wurtzite BeO in P63mc (-1.5% biaxial strain in the (0001) plane, other dimensions held) was studied in GW (G₀W₀@PBEsol), where its theoretical band gap equals 10.74 eV. Experimentally, unstrained BeO (P63mc) has a band gap of 10.6 eV.

A15 trimolybdenum silicide was studied in DFT (LDA), where its theoretical band gap equals 0.00 eV. Measurements on it find a band gap of 0 eV (a metal, no gap).

Within LDA (VWN), cubic BaF2 in Fm-3m is found to have a theoretical band gap of 6.52 eV. Experiment gives it a band gap of 11.0 eV (cubic fluorite).

AlBPSb in No. 156 (uniaxial [0001] strain of +2.4%) was studied in DFT (LDA), where its theoretical band gap equals 0.51 eV.